{"formula": "ordered Zr0.5Ti0.5Te2", "sg": "P2/m", "case": "Sb(Zr), site fraction 1/4", "xc": "rVV10", "mean density of states in a window of roughly ±0.4 eV centred on EF [states/eV per atom]": 0.410}
{"formula": "Ru6TaHf5", "sg": "Immm", "case": "Ru(Hf)^{0} (site 2 of 3), periodic cell with 24 atoms", "xc": "r2SCAN meta-GGA", "mean density of states in a window of roughly ±0.4 eV centred on EF [states/eV per atom]": 0.493}
{"formula": "V2CaO5", "sg": "P2_1/m", "xc": "rev-vdW-DF2", "maximum local spin moment [μ_B]": 0.900}
{"formula": "GaFeMn", "sg": "I4mm", "xc": "PET-OMat-S (machine-learned potential)", "elastic tensor component C44 [GPa]": 118.3, "Hill-averaged Poisson ratio": 0.217, "aggregate compressional wave velocity VP [km s⁻¹]": 5.295, "polycrystalline transverse sound velocity [km s⁻¹]": 3.183, "θD from the mean sound velocity [K]": 462.0}
{"formula": "GaMnLa3S7", "sg": "P6_3", "case": "H(i)^{0}, 24-atom supercell, elemental reference states", "xc": "HSE06 hybrid DFT", "remark": "not the ground state; doubtful: it includes the strain energy of another functional's geometry", "defect formation energy [eV]": 2.16}
{"formula": "Ba5GaSi2", "sg": "Fmmm", "case": "K substituting for Ba (13-fold site), 1 in 20", "xc": "r2SCAN meta-GGA", "mean density of states in a window of roughly ±0.4 eV centred on EF [states/eV per atom]": 0.849}
{"formula": "ScCsGeBr6(11-20) surface", "sg": "P312", "case": "film thickness 7.0 Å", "xc": "HSE06 hybrid DFT", "E_vac − E_VBM [eV]": 7.32}
{"formula": "wolframite-type FeVO4", "sg": "P2/c", "case": "neutral V-on-Fe antisite, 24-atom cell", "xc": "r2SCAN+rVV10", "remark": "not the ground state; doubtful: the moment doesn't fit the electron count, so bands are partly filled on this k-mesh", "net spin magnetic moment per cell [μ_B]": 15.89, "maximum local spin moment [μ_B]": 3.904}
{"formula": "BiPd4Pt", "case": "(010)-oriented slab, approximately 8 Å thick, indexed in the unit cell of the ordered structure", "xc": "DFT (PBEsol)", "computed Eg [eV]": 0.00}
{"formula": "Ta3VW4", "sg": "P4/mmm", "case": "(110) surface, 11.2 Å film", "xc": "r2SCAN+D3(BJ)-ATM+SOC", "remark": "doubtful", "mean density of states in a window of roughly ±0.2 eV centred on EF [states/eV per atom]": 0.819}
{"formula": "La2Ag2SiSn(11-20) surface", "sg": "P3m1", "case": "film thickness 7.0 Å", "xc": "r2SCAN meta-GGA", "E_vac − EF [eV]": 3.82}
{"formula": "orthorhombic CaZrO3", "sg": "Pnma", "case": "Rh substituting for Ca, 1 in 8", "xc": "HISS", "computed electronic gap between occupied and empty levels [eV]": 4.300, "net spin magnetic moment per cell [μ_B]": 3, "maximum local spin moment [μ_B]": 2.287}
{"formula": "LiMn3Pt4Sn4", "sg": "P-43m", "xc": "DFT (PBEsol)", "enthalpy of formation [eV/atom]": -0.33}
{"formula": "Sc4YO", "sg": "Cmcm", "xc": "BEEF-vdW", "mean density of states in a window of roughly ±0.4 eV centred on EF [states/eV per atom]": 1.167}
{"formula": "Co3Ag3Cu", "sg": "R3m", "xc": "EAM (force field)", "min. optical phonon freq. at Γ (imag. as negative) [cm⁻¹]": 40.54}
{"formula": "Ca2LaN2", "sg": "R-3m", "case": "(11-20) surface, 7.4 Å film", "xc": "HSE06 hybrid DFT", "remark": "doubtful: it includes the strain energy of another functional's geometry", "surface energy [J m⁻²]": 0.82}
{"formula": "Sn2ZnBeAs4(100) surface", "sg": "I-4", "case": "film thickness 14.3 Å", "xc": "vdW-DF3-opt2", "E_vac − E_VBM [eV]": 5.04}
{"formula": "SnVS3Se", "sg": "Ima2", "case": "Cl(Se), Cl doping level: 16.7%", "xc": "DFT (PBEsol)", "mean density of states in a window of roughly ±0.4 eV centred on EF [states/eV per atom]": 0.513, "spin polarisation near the Fermi level [%]": 24.78, "net spin magnetic moment per cell [μ_B]": 4.66, "maximum local spin moment [μ_B]": 0.840}
{"formula": "ordered Ta0.75Nb0.25Ru3", "sg": "Im-3m", "xc": "HSE06 hybrid DFT", "bulk elastic modulus [GPa]": 312}
{"formula": "La2SnSe5", "case": "(100) film, about 12 Å thick (on the ordered crystal's own axes), with S for the outermost Se", "xc": "rev-vdW-DF2", "E_vac − EF [eV]": 5.34}
{"formula": "Zn7NbSe8", "sg": "Cm", "case": "pair in the close arrangement", "xc": "BEEF-vdW", "remark": "doubtful: the moment doesn't fit the electron count, so bands are partly filled on this k-mesh", "net spin magnetic moment per cell [μ_B]": 2.189, "maximum local spin moment [μ_B]": 0.863}
{"formula": "Rh2AgZn3", "sg": "Cmmm", "case": "neutral Ag vacancy, 24-atom cell", "xc": "HSE06 hybrid DFT", "mean density of states in a window of roughly ±0.4 eV centred on EF [states/eV per atom]": 0.181}
{"formula": "ordered GeSe0.5Te0.5", "sg": "Pmc2_1", "case": "free-standing 2D crystal, number of layers: 1", "xc": "HSE06 hybrid DFT", "EA [eV]": 3.24}
{"formula": "V2GaC", "sg": "P63/mmc", "case": "Mo substituting for V, 1 in 16", "xc": "DFT (PBEsol)", "mean density of states in a window of roughly ±0.4 eV centred on EF [states/eV per atom]": 0.565}
{"formula": "WPd2Ag", "sg": "P4/mmm", "case": "neutral Pd vacancy, 32-atom cell", "xc": "HSE06 hybrid DFT", "mean density of states in a window of roughly ±0.4 eV centred on EF [states/eV per atom]": 0.422}
{"formula": "Al2TaSr3O9", "sg": "P-3m1", "case": "Hf(Sr) (site 2 of 2), site fraction 1/9", "xc": "PET-MAD-S 1.6 (machine-learned potential)", "ΔE_sub [eV]": -4.17}
{"formula": "Ir8Ru(110) surface", "sg": "I4/mmm", "case": "film thickness 22.9 Å", "xc": "DFT (PBEsol)", "computed Eg [eV]": 0.00}
{"formula": "CoNdAsO", "sg": "P4/nmm", "experiment": "ordered moment 1.39 μB (tetragonal ZrCuSiAs type, for Nd, 0.3 K, powder neutron diffraction)", "xc": "PBEsol+U", "mean density of states in a window of roughly ±0.2 eV centred on EF [states/eV per atom]": 0.251, "spin polarisation near the Fermi level [%]": 34.18, "maximum local spin moment [μ_B]": 2.841}
{"formula": "Ag5Au4(110) surface", "sg": "I4/mmm", "case": "film thickness 12.2 Å", "xc": "MACE-MPA-0 (machine-learned potential)", "surface energy [J m⁻²]": 0.76}
{"formula": "H2MnOCl2", "sg": "Pnma", "xc": "PBEsol+DMFT", "largest lasting magnetic moment of any d shell in the paramagnetic regime [μ_B]": 4.877, "instantaneous d-shell moment (maximum over sites) [μ_B]": 4.889}
{"formula": "Ga5In2PAs6", "sg": "R3m", "case": "V(In)^{0} (site 2 of 2), 42-atom supercell, elemental reference states", "xc": "r2SCAN+D3(BJ)-ATM", "remark": "doubtful: it includes the strain energy of another functional's geometry", "defect formation energy [eV]": 2.98}
{"formula": "LiNbO3-type TiMgO3", "case": "Cd(Ti), site fraction 1/8", "experiment": "undoped TiMgO3 (R-3): band gap 3.7 eV (298 K)", "xc": "GW (G₀W₀@HSE06)", "computed widest gap in the density of states around EF [eV]": 3.427, "computed electronic gap between occupied and empty levels [eV]": 2.295}